Computed values

1. fluorite-type PtAl2 (Fm-3m): SevenNet-0 (machine-learned potential) atomic volume 17.5 Å^3/atom [experiment: volume = 17.20 Å³/atom (diffraction)]
2. ZrSn$_{3}$S$_{4}$Se$_{4}$, 2D sheet: PBE (remark: doubtful: the gap is so narrow that the bands may be inverted) average electron effective mass 0.33 m_0
3. tetragonal Ba$_{3}$SnS$_{5}$ (I4/mcm), ε$_{biax}$ = +2% in the (001) plane: PBEsol atomic volume 28.5 Å^3/atom
4. tetragonal PbFe$_{2}$F$_{8}$ (I422): PBE+U atomic volume 15.1 Å^3/atom
5. cubic KS$_{4}$Cl (F$\bar{4}$3m), pressurized to 4.5 GPa: PBE atomic volume 29.1 Å^3/atom
6. orthorhombic AlB$_{3}$N$_{4}$ (Imm2): MACE-MPA-0 (machine-learned potential) (remark: doubtful: it includes the strain energy of another functional's geometry) ΔH$_{f}$ -0.89 eV/atom
7. SiC2 (P-3m1), +0.5% biaxial strain in the (0001) plane: PBEsol atomic volume 9.2 Å^3/atom
8. orthorhombic HfTiGe$_{2}$ (Pmma), -1.2% uniaxial strain parallel to [001]: PBEsol average DOS within approximately ±0.2 eV of the Fermi level 0.492 states/eV per atom, σ (uniaxial, tension positive) -1.156 GPa
9. BiSbSeTe$_{2}$, 2D sheet, uniaxially strained by +1.5% along a shortest lattice vector: PET-OMat-S (machine-learned potential) strain energy 1.142 meV atom⁻¹, uniaxial stress (tension positive) 0.735 N/m
10. MgAgAs-type LuAuSn, pressurized to 2 GPa: PBE average DOS within approximately ±0.2 eV of the Fermi level 0.076 states/eV per atom
11. K2BiSbTe4 (P-1), on the lattice of Tl2BiSbTe4: PBEsol mean NN distance 3.128 Å, average K-site bond length (6 nearest neighbors) 3.363 Å
12. trigonal LiNbO$_{3}$, under biaxial strain of +3% in the (0001) plane, other dimensions fixed: PET-MAD-S 1.6 (machine-learned potential) (remark: without LO-TO splitting) maximum zone-center phonon frequency (no LO-TO splitting) 847 cm-1 [experiment: unstrained LiNbO3 (R-3): highest zone-centre phonon = 738 cm⁻¹ (powder, Raman scattering)]
13. rhombohedral Nb$_{2}$Zr$_{2}$C$_{3}$N (R$\bar{3}$m): PET-MAD-S 1.6 (machine-learned potential) atomic volume 12.0 Å^3/atom
14. trigonal Y$_{3}$Sc$_{2}$InN$_{6}$ (P3m1): PBEsol average electron effective mass 0.30 m_0
15. hexagonal Li$_{8}$GeO$_{6}$ (P6$_{3}$cm): PET-OMat-S (machine-learned potential) elastic constant C$_{44}$ 57.25 GPa, ν$_{H}$ 0.220, longitudinal sound velocity v$_{l}$ (polycrystalline) 7.405 km/s, v$_{t}$ (polycrystal) 4.439 km/s, Debye temperature (elastic) 689.1 K
16. GaAlB2N4 (Cm), -3% biaxial strain in the (100) plane, other dimensions held: r2SCAN mean NN distance 1.637 Å, minimum distance from Ga to its nearest neighbors 1.822 Å, longest center-to-vertex distance in the Ga coordination polyhedron 1.884 Å
17. monoclinic In$_{4}$Ga$_{2}$P$_{3}$As$_{3}$ (Cm), -1% uniaxial strain parallel to [001]: PET-OMat-S (machine-learned potential) strain energy 0.419 meV atom⁻¹, σ (uniaxial, tension positive) -0.530 GPa
18. monoclinic RuO$_{4}$ (C2/c), pressurized to 6 GPa: HSE06@PBE calculated band gap 3.34 eV
19. monoclinic Pb$_{4}$S$_{2}$SeTe (Pm): MS2 (remark: doubtful) hole conductivity effective mass (directional harmonic mean) 0.281 m_0
20. SrFe2As2 (I4/mmm): LAK (remark: doubtful) atomic volume 18.5 Å^3/atom [experiment: volume = 19.04 Å³/atom (diffraction)]
21. tetragonal Li$_{3}$PS$_{4}$ (I$\bar{4}$2m), ε$_{biax}$ = -0.75% in the (110) plane: MACE-MPA-0 (machine-learned potential) strain energy 0.324 meV atom⁻¹, direction-averaged in-plane stress σ$_{ip}$ (positive for tension) -0.353 GPa
22. rhombohedral CrNbN$_{2}$ (R$\bar{3}$m): PBEsol average DOS within approximately ±0.2 eV of the Fermi level 0.513 states/eV per atom, average electron speed at the Fermi level 4.908 10⁵ m/s, spin polarization P close to the Fermi level 1.32 %, largest atomic spin magnetic moment 2.009 μB
23. Ni9Al2Ge (P4/mmm), +2.25% biaxial strain in the (100) plane: PBEsol atomic volume 11.1 Å^3/atom
24. NaCl-type NaBr, ε$_{biax}$ = +0.75% in the (111) plane: r2SCAN+D3(BJ) atomic volume 25.8 Å^3/atom [experiment: unstrained NaBr (Fm-3m): volume = 26.65 Å³/atom (305 K, diffraction)]